DFT results

Re1 S4 Se4 Ti3 (#187)
functional: PBE+D3(BJ)
atomic volume: 19.4 Å^3/atom

Ti2CN (C2/m), C2/m order
functional: GGA-PBEsol
atomic volume: 9.6 Å^3/atom

Sn$_{3}$Nb$_{3}$C$_{4}$Ge$_{2}$ (P3m1)
functional: rev-vdW-DF2
atomic volume: 18.6 Å^3/atom

Ru$_{2}$PtNi (P3m1)
functional: SCAN
atomic volume: 13.1 Å^3/atom

AlGa$_{5}$P$_{6}$ (Cm), (100) biaxial strain, ε = -1%
functional: GFN1-xTB (tight binding)
atomic volume: 22.0 Å^3/atom

ordered TaAs$_{0.5}$P$_{0.5}$ (Imm2), (001) biaxial strain, ε = -2%
functional: MACE-MPA-0 (machine-learned potential)
atomic volume: 16.2 Å^3/atom

CuSbC$_{2}$O$_{6}$ (R$\bar{3}$), P = 1.5 GPa
functional: GGA-PBEsol
atomic volume: 10.9 Å^3/atom

In$_{3}$P$_{2}$As (Cm), ordering with Cm symmetry, 44% of pairs unlike
functional: PBEsol+D3
atomic volume: 26.3 Å^3/atom

AuCuSn$_{2}$ (P$\bar{3}$1m)
functional: PBE+D3(BJ)
atomic volume: 21.1 Å^3/atom

purple plague (AuAl$_{2}$) (Fm$\bar{3}$m), P = 12 GPa
functional: GGA-PBEsol
atomic volume: 16.5 Å^3/atom
experiment: AuAl2 (Fm-3m) at ambient pressure: volume 18.00 Å³/atom (diffraction)

LiZn$_{3}$SbO$_{6}$ (R$\bar{3}$c)
functional: GGA-PBE
atomic volume: 12.3 Å^3/atom

MgZn2O3 (P3m1), -0.75% biaxial strain in the (0001) plane
functional: PET-OMat-S (machine-learned potential)
atomic volume: 12.3 Å^3/atom

In$_{4}$NP$_{2}$As (R3m)
functional: MACE-MPA-0 (machine-learned potential)
atomic volume: 24.4 Å^3/atom

SiGe (Cm)
functional: Tersoff (force field)
atomic volume: 21.3 Å^3/atom

TaNb2C3 (P-6m2), -1.2% biaxial strain in the (0001) plane
functional: PET-MAD-S 1.6 (machine-learned potential)
atomic volume: 12.8 Å^3/atom

face-centered cubic gold
functional: revPBE
atomic volume: 18.6 Å^3/atom
experiment: volume 16.96 Å³/atom (diffraction)

PbZnS$_{2}$ (P3m1)
functional: MACE-MPA-0 (machine-learned potential)
atomic volume: 26.7 Å^3/atom

MgCdZn$_{6}$O$_{8}$ (Cm)
functional: GGA-PBEsol
atomic volume: 12.3 Å^3/atom

K$_{2}$Br$_{3}$ (R$\bar{3}$c), P = 6 GPa
functional: r²SCAN
atomic volume: 27.5 Å^3/atom

ordered Ta$_{0.5}$Nb$_{0.5}$N (Amm2), ordering with Amm2 symmetry, 42% of pairs unlike
functional: GGA-PBEsol
atomic volume: 10.7 Å^3/atom

In4PAs3 (R3m)
functional: PET-OMat-S+D3(BJ) (machine-learned potential)
atomic volume: 27.8 Å^3/atom

Ta$_{2}$CrN$_{3}$ (P$\bar{6}$2m), P = 9 GPa
functional: PET-OMat-S (machine-learned potential)
atomic volume: 10.5 Å^3/atom

TaVO$_{5}$ (Pm), P = 4.5 GPa
functional: GGA-PBEsol
atomic volume: 11.7 Å^3/atom
experiment: TaVO5 (Pnma) at ambient pressure: volume 16.19 Å³/atom (diffraction)

B1 potassium fluoride, (001) biaxial strain, ε = +2.4%
functional: r2SCAN+D3(BJ)
atomic volume: 19.2 Å^3/atom
experiment: unstrained KF (Fm-3m): volume 19.11 Å³/atom (diffraction)